DFT results

Crystal & Space group & Case & Theory & Remark & Result & experimental value \\
\hline
Mo$_2$WGe$_2$ & P4/mbm, No. 127 & fixed Ti$_2$WGe$_2$ cell & PET-OMat-S (machine-learned potential) & - & shear modulus (Hill average) 47.68 GPa; Young's modulus (Hill average) 131.4 GPa; elastic constant C11 261.1 GPa; elastic constant C12 170.3 GPa; elastic constant C13 172.0 GPa; elastic constant C33 167.8 GPa & - \\
SnCdSSe & Pmmn & on the lattice of SnGeSSe & GGA-PBEsol & - & shear modulus (Hill average) 25.23 GPa; Young's modulus (Hill average) 67.89 GPa; Poisson's ratio (Hill average) 0.345; longitudinal speed of sound in a polycrystal 4.100 km/s; transverse speed of sound in a polycrystal 1.993 km/s; elastic Debye temperature 236.7 K & - \\
Y$_2$Ag$_2$Ga$_3$ & C2/m, No. 12 & - & PET-OMat-S (machine-learned potential) & - & shear modulus (Hill average) 32.30 GPa; Young's modulus (Hill average) 84.54 GPa; Poisson's ratio (Hill average) 0.309; longitudinal speed of sound in a polycrystal 4.101 km/s; transverse speed of sound in a polycrystal 2.157 km/s; elastic Debye temperature 262.0 K & - \\
Ge$_2$MgSSe$_2$ & P$\bar{3}$m1, No. 164 & - & GGA-PBEsol & - & shear modulus (Hill average) 41.95 GPa; Young's modulus (Hill average) 104.4 GPa; elastic constant C11 124.9 GPa; elastic constant C12 36.44 GPa; elastic constant C13 46.25 GPa & - \\
MnP-type PdGe & - & - & PET-OMAD-S (machine-learned potential) & - & shear modulus (Hill average) 45.67 GPa; Young's modulus (Hill average) 123.1 GPa; Poisson's ratio (Hill average) 0.348; longitudinal speed of sound in a polycrystal 4.568 km/s; transverse speed of sound in a polycrystal 2.204 km/s; elastic Debye temperature 293.8 K & Debye temperature = 299 K (orthorhombic MnP-type, ceramic, calorimetric, low-temperature specific heat fit below 6 K) \\
NaCdCl3 & R-3 & on the lattice of NaCdBr3 & GGA-PBEsol & - & shear modulus (Hill average) 5.25 GPa; Young's modulus (Hill average) 13.33 GPa; elastic constant C11 26.10 GPa; elastic constant C12 12.12 GPa; elastic constant C13 1.21 GPa & - \\
Co$_3$PtCu$_2$ & Amm2, No. 38 & - & EAM (force field) & - & shear modulus (Hill average) 55.99 GPa; Young's modulus (Hill average) 151.6 GPa; Poisson's ratio (Hill average) 0.353; longitudinal speed of sound in a polycrystal 4.562 km/s; transverse speed of sound in a polycrystal 2.172 km/s; elastic Debye temperature 321.0 K & - \\
RuIrCo & P3m1, No. 156 & - & PET-OMat-S (machine-learned potential) & - & shear modulus (Hill average) 141.5 GPa; Young's modulus (Hill average) 355.7 GPa; elastic constant C11 466.9 GPa; elastic constant C12 143.5 GPa; elastic constant C13 130.3 GPa; elastic constant C33 453.6 GPa & - \\
MgHg$_4$Zn$_2$Te$_7$ & Imm2, No. 44 & - & MACE-MPA-0 (machine-learned potential) & - & shear modulus (Hill average) 15.09 GPa; Young's modulus (Hill average) 39.83 GPa; Poisson's ratio (Hill average) 0.320; longitudinal speed of sound in a polycrystal 2.997 km/s; transverse speed of sound in a polycrystal 1.541 km/s; elastic Debye temperature 157.8 K & - \\
AuInO$_2$ & R$\bar{3}$m, No. 166 & - & SevenNet-l3i5 (machine-learned potential) & - & shear modulus (Hill average) 31.04 GPa; Young's modulus (Hill average) 85.71 GPa; highest zone-centre vibration of the computed cell 575.2 cm⁻¹; Poisson's ratio (Hill average) 0.381; longitudinal speed of sound in a polycrystal 4.174 km/s; transverse speed of sound in a polycrystal 1.832 km/s & - \\
ScHfAu4Si2 & Amm2 & - & SevenNet-0 (machine-learned potential) & doubtful: it relaxed to a cell whose proportions differ from the given one's by over 8% & shear modulus (Hill average) 18.07 GPa; Young's modulus (Hill average) 51.77 GPa; Poisson's ratio (Hill average) 0.433; longitudinal speed of sound in a polycrystal 3.482 km/s; transverse speed of sound in a polycrystal 1.200 km/s; elastic Debye temperature 156.0 K & - \\
ZnAlInS$_2$Te$_2$ & C2, No. 5 & - & PET-MAD-S 1.6 (machine-learned potential) & - & shear modulus (Hill average) 21.05 GPa; Young's modulus (Hill average) 53.28 GPa; Poisson's ratio (Hill average) 0.266; longitudinal speed of sound in a polycrystal 3.824 km/s; transverse speed of sound in a polycrystal 2.160 km/s; elastic Debye temperature 236.5 K & - \\
Co$_4$AsP$_3$O$_4$ & Cm, No. 8 & - & PET-MAD-S 1.6 (machine-learned potential) & - & shear modulus (Hill average) 92.05 GPa; Young's modulus (Hill average) 231.4 GPa; Poisson's ratio (Hill average) 0.257; longitudinal speed of sound in a polycrystal 6.872 km/s; transverse speed of sound in a polycrystal 3.930 km/s; elastic Debye temperature 587.1 K & - \\
Co2PdPt4 & I4mm & - & MACE-MPA-0 (machine-learned potential) & - & shear modulus (Hill average) 83.08 GPa; Young's modulus (Hill average) 222.9 GPa; elastic constant C11 389.6 GPa; elastic constant C12 125.8 GPa; elastic constant C13 194.6 GPa; elastic constant C33 304.6 GPa & - \\
Ca2Cu2Zn & Immm & - & MACE-MPA-0 (machine-learned potential) & - & shear modulus (Hill average) 20.48 GPa; Young's modulus (Hill average) 52.83 GPa; Poisson's ratio (Hill average) 0.290; longitudinal speed of sound in a polycrystal 4.020 km/s; transverse speed of sound in a polycrystal 2.187 km/s; elastic Debye temperature 262.7 K & - \\
TaPt$_4$Ni$_4$ & I4/mmm, No. 139 & - & PET-OMat-S (machine-learned potential) & - & shear modulus (Hill average) 84.97 GPa; Young's modulus (Hill average) 226.5 GPa; elastic constant C11 344.7 GPa; elastic constant C12 129.1 GPa; elastic constant C13 191.7 GPa; elastic constant C33 320.0 GPa & - \\